First-principles data

DFT (LDA) gives HfZrO4 (P-4m2) (+0.8% [110] uniaxial strain) a volume of 11 Å³ per atom. DFT (PBEsol) gives TaWMoN3 (P3m1) ((0001) in-plane biaxial strain of +2%) a density of states within about 0.2 eV of the Fermi level of 0.488 states/eV per atom. DFT (PBEsol) gives β-Mg2P2O7 ((001) in-plane biaxial strain of -1.6%) a volume of 10 Å³ per atom. Experimentally, unstrained Mg2P2O7 (C2/m) has a volume of 10.69 Å³/atom (diffraction). PW91 gives a two-dimensional structure of W2Se3S (biaxial in-plane strain ε = +1%) a mean electron mass of 0.34 electron masses. DFT (r2SCAN) gives MgCuO2 (P4mm) a density of states within about 0.2 eV of the Fermi level of 0.175 states/eV per atom and a mean Fermi velocity of 6.543 10⁵ m/s. PBE0 predicts that CdAs2 (I4122) ((001) biaxial strain, ε∥ = +3%, ε⊥ = 0) has a calculated smallest direct gap of 2.219 eV. DFT (PBE) predicts that BaCaZr2O6 (P4/mmm) (at 10 GPa) has a calculated smallest direct gap of 3.575 eV. DFT (PBEsol) gives NbMnN (I-4m2) a net moment of 0.9 μB per atom. DFT (r2SCAN) predicts that La2TiO5 (Pnma) (under uniaxial strain of +2.4% in the [100] direction, other dimensions fixed) has an energy relative to the unstrained cell of 4.488 meV/atom and a uniaxial stress, positive in tension of 4.183 GPa. DFT (PBE) predicts that SnWO5 (I4mm) has a lowest optical phonon at the zone centre (negative if imaginary) of -154.7 cm⁻¹. PBE+D3(BJ) predicts that WVS2Te2 (P3m1) ((0001) in-plane biaxial strain of +1.5%) has a net moment of 0.1 μB per atom. r2SCAN+D3(BJ)-ATM predicts that cubic Rb2Se ((110) in-plane biaxial strain of +2.4%) has a static permittivity of 6. DFT (PBEsol) predicts that TaNbW2 (P2/m) has a volume of 16 Å³ per atom. hybrid DFT (HSE06) gives Al3PAsSb (Cm) (fixed Ga3PAsSb cell) a calculated band gap of 1.5 eV. DFT (r2SCAN) gives LaAu2Si2 (I4/mmm) ((001) in-plane biaxial strain of -0.5%) a volume of 19 Å³ per atom. In experiments on unstrained LaAu2Si2 (I4/mmm), the volume is 19.15 Å³/atom (diffraction). DFT (r2SCAN) gives PbTi2SnO6 (P4mm) ((110) in-plane biaxial strain of -1.5%) a strain normal to the (110) plane of 1.169 %.